AlGaO3 (Pna21, #33) was studied in HSE, where its calculated Eg equals 5.3 eV. In experiments on AlGaO3 (alloy, R-3c), the band gap is 6.45 eV (film, XPS energy-loss onset).
Within r²SCAN+U+rVV10, MnTlICl2 (P21/m, #11) is found to have a calculated Eg of 3.6 eV.
PdMg2Si (R3m, #160) was studied in HSE, where its calculated Eg equals 0.0 eV.
MgCa14Sr (P4/mmm, #123) was studied in r²SCAN, where its calculated Eg equals 0.0 eV.
Within HSE, SnAu2Pd3 (Cmmm, #65) is found to have a calculated Eg of 0.0 eV.
SrCaCdBr6 (P-31c) was studied in HSE, where its calculated Eg equals 4.7 eV.
Yb2PI (R-3m, #166) was studied in r²SCAN+rVV10, where its calculated Eg equals 0.0 eV.
Within r²SCAN+rVV10, GaTe (C2/m) is found to have a calculated Eg of 0.6 eV. In experiments on GaTe (layered, C2/m), the band gap is 1.8 eV (0 K).
Ba2RuO3 (Immm) was studied in r²SCAN, where its calculated Eg equals 0.1 eV.
Nd2B6O10(OH)4·H2O (C2/c, #15) was studied in HSE (remark: 4f levels left out), where its calculated Eg equals 7.3 eV.
Within HSE, Gd2W2O9 (P21/c) is found to have a calculated Eg of 4.7 eV.
Within r²SCAN+rVV10, Ba2InGaS5 (Cmc21) is found to have a calculated Eg of 2.0 eV.
Within HSE, MnInZrSe3 (Cmcm) is found to have a calculated Eg of 0.0 eV.
Nb2TiO7 (Cm, #8) was studied in HSE, where its calculated Eg equals 3.5 eV.
Cs3Rh2H9 (P63/mmc) was studied in HSE, where its calculated Eg equals 3.6 eV.
Within HSE, BiCa4AsBr2 (P2/m, #10) is found to have a calculated Eg of 1.3 eV.